Calculated properties

WO3 in P-421m (+1% biaxial strain in the (110) plane) was studied in DFT-r2SCAN, where its V/N equals 14.2 Å³ per atom. In experiments on unstrained WO3 (P21/c), the volume is 13.24 Å³/atom (diffraction).

Within optPBE-vdW, Ru$_{2}$Ir$_{9}$Co in P4/mmm (+0.5% isotropic strain within the (100) plane) is found to have an electronic density of states near the Fermi level (within about 0.4 eV) of 1.013 states/eV per atom and a spin polarization ratio near the Fermi energy of -0.70 %.

Sc$_{5}$HfN$_{6}$ in C2/m (ε_[100] = -0.5%, uniaxial) was studied in DFT-HSE06, where its electronic density of states near the Fermi level (within about 0.4 eV) equals 0.103 states/eV per atom.

Within DFT-r2SCAN, Pb$_{2}$Sn$_{2}$S$_{3}$Te in Pmm2 (uniaxially strained by -3.6% along [100], zero transverse strain) is found to have a mean NN distance of 2.842 angstrom, a min. Sn–1NN distance of 2.749 angstrom and a maximum distance from Sn to its first-shell neighbors of 3.209 angstrom.

Within PET-OMat-S (machine-learned potential), LaMnC$_{2}$ in P4$_{1}$ is found to have a K$_{0}$ of 138 GPa.

Within DFT-PBEsol, VFeCoGe in P4mm is found to have a K$_{0}$ of 222 GPa.

Within GFN1-xTB (tight binding), Ti$_{6}$O in P$\bar{3}$1c (-1% isotropic strain within the (0001) plane) is found to have a V/N of 15.6 Å³ per atom. As measured, unstrained Ti6O (P-31c) has a volume of 15.49 Å³/atom (diffraction).

Fe$_{2}$NiPd in P4/mmm was studied in SCAN+rVV10, where its magnetic moment per atom equals 1.75 μB/atom.

Sc$_{4}$InY$_{2}$N$_{7}$ in R$\bar{3}$m (pressure: 4.5 GPa) was studied in SG4, where its calculated band-gap energy equals 0.21 eV.

CaPdGa$_{2}$Ge in I4mm was studied in DFT-r2SCAN, where its E$_{f}$ equals -0.64 eV/atom.

Within PET-OMAD-S+D3(BJ) (machine-learned potential), LaH$_{2}$I in R$\bar{3}$m is found to have a V/N of 18.8 Å³ per atom.

Within DFT-r2SCAN, RuAl$_{2}$ in Fm$\bar{3}$m is found to have a V/N of 16.4 Å³ per atom.